Simulation summary

tetragonal InFe2Se2 in No. 139 was studied in PBEsol, where its magnetic moment equals 1.10 μB/atom.

orthorhombic Ni2CuCr in No. 22 was studied in PBEsol, where its magnetic moment equals 0.00 μB/atom.

Within r2SCAN, Gd2AgPtAl8Ge4 in C2/m is found to have a magnetic moment of 0.89 μB/atom.

monoclinic Mo2VS4 in No. 12 (+2.4% axial strain in the [001] direction) was studied in r2SCAN, where its magnetic moment equals 0.37 μB/atom.

Within LDA, Heusler Co2FeGe ((110)-plane biaxial strain: -3%, cell clamped out of plane) is found to have a magnetic moment of 1.23 μB/atom. In experiments on unstrained Co2FeGe (Heusler, Fm-3m), the saturation moment per atom is 1.48 μB.

Within vdW-DF2, cubic Cu3SrGe4O12 in No. 204 is found to have a magnetic moment of 0.15 μB/atom.

Within LDA, cubic Mn2CuSe4 in No. 227 (all spins aligned parallel) is found to have a magnetic moment of 0.70 μB/atom.

rhombohedral Pt4Co in No. 166 (spiral magnetic structure, 120° turn angle) was studied in PBEsol, where its magnetic moment equals 0.00 μB/atom.

Within PBEsol, tetragonal Pt5NiCr2 in No. 139 is found to have a magnetic moment of 0.64 μB/atom.

EuLiTeF in P4/nmm was studied in r2SCAN, where its magnetic moment equals 1.75 μB/atom.

Within PBEsol, VMnFeGa in P-43m is found to have a magnetic moment of 0.23 μB/atom. Experimentally, VMnFeGa (alloy, disordered L2_1-type Heusler, Fe/Mn mixed 50:50, Fm-3m) has a saturation moment per atom of 0.23 μB (5 K, isothermal magnetization).

Within r2SCAN, tetragonal Pt9CrTi2 in No. 123 is found to have a magnetic moment of 0.28 μB/atom.

Within TASK, tetragonal SnMnNa2Te4 in No. 81 is found to have a magnetic moment of 0.00 μB/atom.

Within BEEF-vdW, monoclinic Ta2CrSe4 in No. 12 is found to have a magnetic moment of 0.47 μB/atom.

tetragonal Pt4FePd3 in No. 123 was studied in OFR2, where its magnetic moment equals 0.49 μB/atom.

β-MnO2 ((001)-plane biaxial strain: +1.5%, cell clamped out of plane) was studied in r2SCAN, where its magnetic moment equals 0.00 μB/atom.

Rh2CoBi in I4/mmm (spins parallel) was studied in PBEsol, where its magnetic moment equals 0.53 μB/atom.

Within PBEsol+SOC, trigonal NiCo6Ge4 in No. 156 is found to have a magnetic moment of 0.27 μB/atom.

cubic Ir3Cr in No. 221 was studied in BEEF-vdW, where its magnetic moment equals 0.32 μB/atom.

tetragonal Co2CeBaO6 in No. 123 was studied in rev-vdW-DF2 (remark: doubtful), where its magnetic moment equals 0.17 μB/atom.

Within r2SCAN, TiFe6Ge4Si2 in P6/mmm (+1.5% uniaxial strain along [1-100]) is found to have a magnetic moment of 0.00 μB/atom.

monoclinic Ag2Ni in No. 12 (at a pressure of 16 GPa) was studied in r2SCAN, where its magnetic moment equals 0.12 μB/atom.

Within PBEsol, NiPt in P2/m (+1% uniaxial strain along [001]) is found to have a magnetic moment of 0.50 μB/atom. Experiment gives unstrained Ni0.5Pt0.5 (alloy, Fm-3m) a saturation moment per atom of 0.22 μB (average moment per atom).

Within GAM, Co3CuAl3 in R3m (+3% uniaxial strain along [0001]) is found to have a magnetic moment of 0.60 μB/atom.